{"formula": "MgMnPCl", "sg": "R3m", "xc": "LDA", "remark": "not the ground state; doubtful", "atomic volume [Å3/atom]": 17.5}
{"formula": "ZnHgSe2", "sg": "P3m1, trigonal", "case": "ε_[1-100] = +2.4%, uniaxial", "xc": "optB88-vdW", "atomic volume [Å3/atom]": 27.1}
{"formula": "Ge7C5", "sg": "R3, rhombohedral", "xc": "PET-OMat-S (machine-learned potential)", "atomic volume [Å3/atom]": 14.1}
{"formula": "cubic AlPt3", "case": "(001) in-plane biaxial strain of +0.8%", "xc": "r2SCAN", "atomic volume [Å3/atom]": 14.8}
{"formula": "Al6P3As2Sb", "sg": "Cm", "xc": "r2SCAN", "atomic volume [Å3/atom]": 22.6}
{"formula": "Ta2HfC3", "sg": "Immm, orthorhombic", "case": "(001) in-plane biaxial strain of -1%", "xc": "PET-OMAD-S (machine-learned potential)", "atomic volume [Å3/atom]": 11.2}
{"formula": "SnPb", "sg": "P2/c, monoclinic", "xc": "PBEsol", "atomic volume [Å3/atom]": 28.9}
{"formula": "Au7Cr", "sg": "Fm-3m, cubic", "xc": "PBEsol", "atomic volume [Å3/atom]": 16.8}
{"formula": "AlB2N2P", "sg": "Cm, monoclinic", "case": "(001) in-plane biaxial strain of -0.5%", "xc": "PET-OMat-S+D3(BJ) (machine-learned potential)", "atomic volume [Å3/atom]": 11.0}
{"formula": "MoNbC2", "sg": "P4/mmm, tetragonal", "xc": "r2SCAN", "atomic volume [Å3/atom]": 10.8}
{"formula": "MgTi4O8", "sg": "R-3m", "case": "+0.8% biaxial strain in the (0001) plane", "xc": "MACE-MPA-0 (machine-learned potential)", "atomic volume [Å3/atom]": 11.7}
{"formula": "VSi2", "sg": "Fddd, orthorhombic", "xc": "PBE", "atomic volume [Å3/atom]": 12.8, "experiment": "VSi2 (P6422): volume = 12.82 Å³/atom (diffraction)"}
{"formula": "SnCdO2", "sg": "P4mm, tetragonal", "xc": "rVV10", "atomic volume [Å3/atom]": 17.9}
{"formula": "RuCuAl4", "sg": "I422", "xc": "PET-OMat-S (machine-learned potential)", "atomic volume [Å3/atom]": 15.7}
{"formula": "Pt5PdGe3", "sg": "Amm2, orthorhombic", "xc": "PBE", "atomic volume [Å3/atom]": 15.9}
{"formula": "HfZr2VO8", "sg": "Pmm2", "xc": "PET-OMat-S (machine-learned potential)", "atomic volume [Å3/atom]": 11.0}
{"formula": "WZrLi2O6", "sg": "R3, rhombohedral", "xc": "PBEsol", "atomic volume [Å3/atom]": 10.6}
{"formula": "ScLuN2", "sg": "P4/mmm, tetragonal", "xc": "RPBE", "atomic volume [Å3/atom]": 12.8}
{"formula": "KNaCl2", "sg": "P-3m1", "xc": "rev-vdW-DF2", "atomic volume [Å3/atom]": 26.3}
{"formula": "TiHf3N2", "sg": "Amm2, orthorhombic", "case": "ε_[001] = +2.4%, uniaxial", "xc": "PBEsol", "atomic volume [Å3/atom]": 14.5}
{"formula": "Cd2SSe", "sg": "P-4m2, tetragonal", "case": "(001) in-plane biaxial strain of -2.4%", "xc": "PET-OMAD-S (machine-learned potential)", "atomic volume [Å3/atom]": 26.0}
{"formula": "2H delafossite InCuO2", "xc": "PBE", "atomic volume [Å3/atom]": 14.1, "experiment": "InCuO2 (R-3m): volume = 13.60 Å³/atom (diffraction)"}
{"formula": "ScInYGaN4", "sg": "P2/m", "case": "+0.8% uniaxial strain along [100]", "xc": "PET-MAD-S 1.6 (machine-learned potential)", "atomic volume [Å3/atom]": 12.3}
{"formula": "InSc3N4", "sg": "Pm-3m, cubic", "case": "external pressure of 20 GPa", "xc": "LDA", "atomic volume [Å3/atom]": 10.4}
{"formula": "Hg2GeSe4", "sg": "I-4", "xc": "LDA", "atomic volume [Å3/atom]": 25.1, "experiment": "volume = 25.93 Å³/atom (diffraction)"}
{"formula": "SnGe", "sg": "I-4m2, tetragonal", "xc": "r2SCAN", "atomic volume [Å3/atom]": 23.1}
{"formula": "PbTe", "sg": "P6_3/mmc, hexagonal", "case": "(0001) in-plane biaxial strain of -1.5%", "xc": "PBE", "atomic volume [Å3/atom]": 35.4, "experiment": "unstrained PbTe (Fm-3m): volume = 33.60 Å³/atom (diffraction)"}
{"formula": "Zr2Hf3S10", "sg": "C2/m, monoclinic", "case": "ε_[010] = +1%, uniaxial", "xc": "PET-OMat-S+D3(BJ) (machine-learned potential)", "atomic volume [Å3/atom]": 21.8}
{"formula": "face-centered cubic Ag", "xc": "PBE", "atomic volume [Å3/atom]": 17.8, "experiment": "volume = 17.05 Å³/atom (293 K, diffraction)"}
{"formula": "AlMn", "sg": "Pm-3m, cubic", "xc": "PET-OMat-S (machine-learned potential)", "atomic volume [Å3/atom]": 12.7}
{"formula": "RuO4", "sg": "C2/c, monoclinic", "case": "external pressure of 6 GPa", "xc": "r2SCAN+D3(BJ)", "atomic volume [Å3/atom]": 12.1}
{"formula": "CoSe", "sg": "P6_3/mmc, hexagonal", "xc": "revPBE", "atomic volume [Å3/atom]": 14.9, "experiment": "volume = 15.12 Å³/atom (diffraction)"}